DFT results

Q: What does PET-OMAD-S (machine-learned potential) give for Sn4Ge3Si5 (Cm) (+1% biaxial strain in the (010) plane)?
A: The mean atomic volume is 27.7 Å³ per atom.

Task: estimate the MACE-MPA-0 (machine-learned potential) result for Hf3ZrO8 (I-42m) (+2% uniaxial strain along [001]).
Answer: mean atomic volume 11.6 Å³ per atom

Q: What does DFT-PBEsol give for CuBe4As3 (P-6m2)?
A: The mean atomic volume is 14.4 Å³ per atom.

In experiments on unstrained RuAl (Pm-3m), the volume is 13.39 Å³/atom (diffraction).
Task: estimate the DFT-r2SCAN result for B2 ruthenium aluminide (-4.5% uniaxial strain along [001]).
Answer: mean atomic volume 13.1 Å³ per atom

Experimentally, unstrained Si3N4 (P31c) has a volume of 10.49 Å³/atom (diffraction).
Q: What does PET-MAD-S 1.6 (machine-learned potential) give for alpha-Si3N4 (P31c) (-2% biaxial strain in the (0001) plane)?
A: The mean atomic volume is 10.1 Å³ per atom.

Experimentally, LaScO3 (Pnma) has a volume of 13.31 Å³/atom (diffraction).
Task: estimate the DFT-PBE result for lanthanum scandate (LaScO3) (P3m1).
Answer: mean atomic volume 14.1 Å³ per atom

Measurements on unstrained Te (P3121) find a volume of 33.99 Å³/atom (diffraction).
Task: estimate the PET-OMat-S+D3(BJ) (machine-learned potential) result for trigonal tellurium (-0.8% biaxial strain in the (0001) plane).
Answer: mean atomic volume 32.6 Å³ per atom

Q: What does DFT-r2SCAN give for ordered W0.5Mo0.5O3 (Fm-3m) (-1.2% biaxial strain in the (001) plane)?
A: The mean atomic volume is 13.4 Å³ per atom.

Q: What does DFT-PBEsol give for AgInPBr (P2/m) (at 6 GPa)?
A: The mean atomic volume is 20.0 Å³ per atom.

Q: What does PET-OMat-S (machine-learned potential) give for Ta2W3CN4 (P-6m2) (-1% biaxial strain in the (11-20) plane)?
A: The mean atomic volume is 10.6 Å³ per atom.

Task: estimate the DFT (LDA) result for AlBP2 (P-3m1).
Answer: mean atomic volume 14.4 Å³ per atom

When CdV2O4 (Fd-3m) is measured, the volume is 11.74 Å³/atom (diffraction).
Q: What does PBE+U give for CdV2O4 (I41/a)?
A: The mean atomic volume is 12.4 Å³ per atom.

Task: estimate the DFT (LDA) result for NbW2C2N (P3m1).
Answer: mean atomic volume 10.3 Å³ per atom

Measurements on MnTe (P63/mmc) find a volume of 25.08 Å³/atom (diffraction).
Task: estimate the DFT-r2SCAN result for MnTe (I-4m2).
Answer: mean atomic volume 31.3 Å³ per atom

Q: What does PET-MAD-S 1.6 (machine-learned potential) give for Au3Pd (Pmmn)?
A: The mean atomic volume is 17.1 Å³ per atom.

Q: What does BLYP give for IrCu3 (Pmm2)?
A: The mean atomic volume is 13.6 Å³ per atom.

Q: What does MS2 give for zinc-blende BeSe (F-43m) (-2% uniaxial strain along [110])?
A: The mean atomic volume is 16.8 Å³ per atom.

Task: estimate the DFT-PBEsol result for Zn2SSe (P3m1).
Answer: mean atomic volume 20.8 Å³ per atom

In experiments on SmRuSi (P4/nmm), the volume is 19.50 Å³/atom (diffraction).
Q: What does MACE-MPA-0 (machine-learned potential) give for SmRuSi (P4/nmm)?
A: The mean atomic volume is 20.2 Å³ per atom.

Q: What does DFT-PBE give for CoAg2Cu (R3m) (-2% uniaxial strain along [0001])?
A: The mean atomic volume is 14.7 Å³ per atom.

Q: What does revPBE give for Sn2Ge2SeTe3 (Cm) (-3% uniaxial strain along [001])?
A: The mean atomic volume is 30.8 Å³ per atom.

Task: estimate the DFT-PBE result for Ta3Cr3N4 (P4mm) (remark: doubtful).
Answer: mean atomic volume 10.7 Å³ per atom

Task: estimate the PET-OMat-S (machine-learned potential) result for Sc5Al2N7 (C2/m).
Answer: mean atomic volume 10.7 Å³ per atom

Q: What does DFT (LDA) give for Zr3S (P6322)?
A: The mean atomic volume is 20.7 Å³ per atom.